Simulation summary

r2SCAN+rVV10 gives Pd$_{4}$LaBaAs$_{4}$ [C2/m, No. 12] a calculated band gap of 0.00 eV.
HSEsol gives pyrochlore ytterbium titanate (+3% biaxial strain in the (001) plane) (remark: 4f levels left out) a calculated band gap of 3.76 eV.
WC predicts that actinium dihydride [Fm$\bar{3}$m, No. 225] (-1.5% uniaxial strain along [111]) has a calculated band gap of 0.00 eV.
HSE06@PBE gives Be$_{2}$KBO$_{3}$F$_{2}$ [R32, No. 155] a calculated band gap of 8.03 eV. When it is measured, the optical gap is 8.43 eV (UV absorption edge).
PBE0@PBE predicts that tetragonal potassium hexachlorostannate(IV) [P4/mnc, No. 128] has a calculated band gap of 4.83 eV.
GGA-PBEsol gives Sn$_{3}$Pt$_{2}$ [P6$_{3}$/mmc, No. 194] a calculated band gap of 0.00 eV.
GW (G₀W₀@PBE) predicts that rock-salt KCl [Fm-3m] has a calculated band gap of 8.28 eV. Experiment gives it a band gap of 8.7 eV.
GGA-PBE gives Pb$_{2}$PTaO$_{6}$ [Amm2, No. 38] a calculated band gap of 1.32 eV.
PBE+D3 gives lutetium disilicide [P6/mmm, No. 191] (+1% biaxial strain in the (0001) plane) a calculated band gap of 0.00 eV.
PBEsol+D3 gives BiGaS3 [R3c] a calculated band gap of 0.94 eV.
HSEsol gives TiSiC2 [P63mc] a calculated band gap of 1.82 eV.
PBEsol0 predicts that GaAlN2 [P4/mmm] has a calculated band gap of 3.14 eV.
PW91 predicts that Ga$_{2}$MgN$_{2}$F$_{2}$ [F$\bar{4}$3m, No. 216] has a calculated band gap of 0.30 eV.
GGA-PBE predicts that NbTaO$_{5}$ [Pmm2, No. 25] (-1% biaxial strain in the (100) plane) has a calculated band gap of 1.95 eV.
GW (G₀W₀@PBE) gives TiGeO$_{4}$ [Cmmm, No. 65] (on the lattice of SnGeO4) a calculated band gap of 2.31 eV.
HSE gives orthorhombic tin monoselenide [Pnma, No. 62] (remark: doubtful: the k-points may have missed a band edge, or a crossing of bands) a calculated band gap of 0.97 eV. In the lab, it shows a band gap of 0.92 eV (orthorhombic GeSe-type).
GGA-PBEsol predicts that ordered Mg$_{0.5}$Zn$_{0.5}$O [P3m1, No. 156] (+2% uniaxial strain along [0001], other dimensions held) has a calculated band gap of 1.44 eV. As measured, Mg0.5Zn0.5O (alloy) has a band gap of 4.5 eV (film, metastable solid solution).
PBE0@PBE predicts that TlKBr$_{2}$ [P$\bar{3}$m1, No. 164] has a calculated band gap of 4.74 eV.
optB88-vdW predicts that ordered HfGe$_{0.5}$Si$_{0.5}$Te [P$\bar{4}$m2, No. 115] (+3% biaxial strain in the (001) plane, other dimensions held) has a calculated band gap of 0.00 eV.
r²SCAN predicts that Cu$_{9}$CeMg$_{2}$ [P6$_{3}$/mmc, No. 194] has a calculated band gap of 0.00 eV. As measured, it has a band gap of 0 eV (a metal, no gap).
PBE+D3(BJ) predicts that ordered Ga$_{0.5}$Al$_{0.5}$Sb [P3m1, No. 156] has a calculated band gap of 0.25 eV.
GGA-PBEsol predicts that PtNiCu2 [R3m] has a calculated band gap of 0.00 eV.
GGA-PBEsol predicts that Pb2SnS2Se [Imm2] (-3% biaxial strain in the (001) plane) has a calculated band gap of 0.00 eV.
DFT-LDA gives PtMoSe2Te2 [P3m1] a calculated band gap of 0.00 eV.